As measured, SrZn5 (Pnma) has a volume of 19.59 Å³/atom (diffraction). At the r²SCAN+SOC level, SrZn5 (space group F-43m) shows a volume per atom of 19 Å3/atom.
At the LDA level, intermetallic IrPtSn4 (space group P4/mmm) (biaxially strained by +1.6% in the (001) plane) shows a volume per atom of 22 Å3/atom.